Computed values

## phi-In$_{2}$Ag, neutral N interstitial, supercell size: 24 atoms, chemical potential limit: Ag-rich
DFT-LDA results
remark: doubtful: it includes the strain energy of another functional's geometry
energy of formation: 0.96 eV

## HfGeO4 (Cmmm), neutral Hf vacancy, 24-atom cell
r2SCAN meta-GGA results
total spin magnetic moment of the cell: 4 μ_B
largest single-site spin moment (m$_{max}$): 0.692 μ_B

## FeI$_{2}$ (P-3m1)
rVV10 results
magnetic moment per atom: 1.33 μ_B/atom

## monoclinic NbAlO$_{4}$, (100) slab, slab thickness = 17.5 Å
GGA-PBE results
E$_{vac}$ − E$_{CBM}$: 4.38 eV

## NiMoP (P-62m)
GGA-PBEsol results
a-axis length: 5.794 angstrom
c-axis length: 3.708 angstrom
lab value: a = 5.861, c = 3.704 Å (ordered Fe2P (C22) type, X-ray diffraction)

## Zn2InGaAl2O8 (C2/m)
GGA-PBEsol results
ΔH$_{f}$: -2.18 eV per atom

## MoGeSi (I4mm), (110) slab, slab thickness = 4.6 Å
PET-OMat-S (machine-learned potential) results
specific surface energy: 1.66 J m-2

## CuPt-type AlInP$_{2}$, (11-20) slab, slab thickness = 10.1 Å
GGA-PBE results
E$_{vac}$ − E$_{CBM}$: 4.31 eV

## ZrBeB (P-6m2), substitutional Sc on the Zr site, site fraction 1/8
GGA-PBEsol results
average DOS within approximately ±0.4 eV of the Fermi level: 0.458 states/eV per atom

## GeSi$_{2}$N$_{4}$ (P2$_{1}$/m), (010) slab, slab thickness = 4.5 Å
revTPSS results
E$_{vac}$ − E$_{CBM}$: 5.07 eV

## Sn4SSe7 (Pm), neutral S-on-Se antisite (site 2 of 7), 24-atom cell, from the pure elements
r2SCAN+rVV10 results
remark: doubtful: it includes the strain energy of another functional's geometry
energy of formation: -0.18 eV

## NaO3I (P213)
GGA-PBEsol results
remark: doubtful
ΔH$_{f}$: -1.05 eV per atom
lab value: NaO3I (Pnma): formation enthalpy = -481.8 kJ/mol (298.15 K, National Bureau of Standards evaluation of thermochemical measurements)

## orthorhombic MgSiN$_{2}$ (Pna2$_{1}$), (100) slab, slab thickness = 13.2 Å
AM05 results
IP: 4.61 eV

## Zr$_{2}$CN (C2/m)
RPBE results
average DOS within approximately ±0.2 eV of the Fermi level: 0.261 states/eV per atom

## NbTa$_{2}$C$_{3}$ (P-3m1), (10-10) slab, slab thickness = 10.9 Å
GGA-PBEsol results
average distance from each atom to its closest neighbor: 2.114 angstrom
height difference between the highest and lowest nuclei in the film: 9.678 angstrom
shortest interatomic distance d$_{min}$: 2.012 angstrom

## scheelite-type YAsO$_{4}$ (I4$_{1}$/a), (001) slab, slab thickness = 11.1 Å
WC results
IP: 7.35 eV

## AlIn$_{2}$YO$_{6}$ (R3), neutral antisite In on the Y sublattice, 40 atoms per supercell
GGA-PBEsol results
average displacement of first-nearest-neighbor atoms away from the defect site: -0.041 angstrom
maximum host-atom displacement: 0.096 angstrom

## BaSi (Cmcm)
r2SCAN meta-GGA results
a-axis length: 5.067 angstrom
unit-cell parameter b: 12.03 angstrom
c-axis length: 4.149 angstrom
density ρ: 4.345 g/cm3
average distance from each atom to its closest neighbor: 2.956 angstrom
shortest interatomic distance d$_{min}$: 2.495 angstrom
lab value: a = 5.028, b = 11.929, c = 4.131 Å (diffraction, on the paper's own axes), density = 4.433 g/cm³ (X-ray)

## PdIrGe (P4/nmm), (100) slab, slab thickness = 3.9 Å
r2SCAN meta-GGA results
work function Φ: 5.02 eV

## MoWN$_{2}$ (P3m1), neutral O interstitial, 32 atoms per supercell
GGA-PBEsol results
maximum host-atom displacement: 0.333 angstrom

## Al$_{4}$ZnCdO$_{8}$ (F-43m)
HSE06@PBE results
calculated maximum gap around the Fermi energy: 4.750 eV
calculated E$_{gap}$ (HOMO-LUMO): 4.750 eV

## Ge3Si5 (Pmm2), Sn substituting for Ge (site 1 of 3), 1 in 12
DFT-LDA results
calculated maximum gap around the Fermi energy: 0.306 eV
calculated E$_{gap}$ (HOMO-LUMO): 0.306 eV

## orthorhombic tridymite (SiO$_{2}$) (C222$_{1}$), (110) slab, slab thickness = 4.4 Å
PBEsol+D3(BJ) results
calculated direct gap E$_{g}$,dir: 5.455 eV
lab value: bulk SiO2 (P42/mnm): optical gap = 8.75 eV (single crystal, 290 K, optical absorption threshold)

## BaZn2As2 (Pnma), (010) surface, 6.3 Å film
DFT-LDA results
average distance from each atom to its closest neighbor: 2.571 angstrom
height difference between the highest and lowest nuclei in the film: 4.498 angstrom
shortest interatomic distance d$_{min}$: 2.389 angstrom

## CuSnO$_{2}$, substitutional Sb on the Cu site in a sheet, 25% Sb substitution
r2SCAN meta-GGA results
remark: doubtful: the average over energy may be far from the value at the Fermi level itself, and can even change the other way
average DOS within approximately ±0.4 eV of the Fermi level: 0.163 states/eV per atom

## rocksalt HfN (Fm-3m), substitutional Mo on the Hf site, site fraction 1/16
DFT-LDA results
a-axis length: 4.455 angstrom
mean distance between the dopant and its 6 nearest neighbours: 2.252 angstrom
change in cell volume per atom: -0.784 %

## Ge7C (P-43m)
GGA-PBEsol results
average DOS within approximately ±0.4 eV of the Fermi level: 0.126 states/eV per atom

## ordered Zr0.5Ti0.5PCl, Bi_Ti defect in a sheet, 1 out of 6
HSEsol results
remark: doubtful
calculated maximum gap around the Fermi energy: 0.722 eV

## InScYN$_{3}$ (P3m1)
GGA-PBEsol results
calculated maximum gap around the Fermi energy: 1.104 eV
calculated E$_{gap}$ (HOMO-LUMO): 1.104 eV

## NiMoSi (F-43m), (110) slab, slab thickness = 9.8 Å
GGA-PBEsol results
magnetic moment per atom: 0.25 μ_B/atom

## Ga$_{6}$Se$_{3}$Te$_{2}$S, 2D form
PBE0@PBE results
remark: doubtful
IP: 6.48 eV

## GeSiO$_{4}$ (C222$_{1}$), (110) slab, slab thickness = 15.2 Å
DFT-LDA results
remark: doubtful: it includes the strain energy of another functional's geometry
specific surface energy: 0.94 J m-2